Simulation summary

When unstrained Ba3BPO3 (P63/mmc) is measured, a = 5.502, c = 13.506 Å (diffraction). DFT (PBEsol) gives Ba3BPO3 (space group P6_3/mmc) (biaxially strained by -1% in the (0001) plane) a lattice constant a of 5.414 Å, a lattice constant c of 13.47 Å, a density of 4.873 g/cm³, a mean distance to the nearest neighbour of 2.127 Å, a shortest distance from Ba to its first shell of neighbours of 2.687 Å and a longest distance from Ba to its first shell of neighbours of 2.713 Å. DFT-LDA predicts that H4NF (space group P6_3mc) (biaxially strained by +1% in the (0001) plane) has an energy relative to the unstrained cell of 0.236 meV/atom and a mean in-plane stress, positive in tension of 0.402 GPa.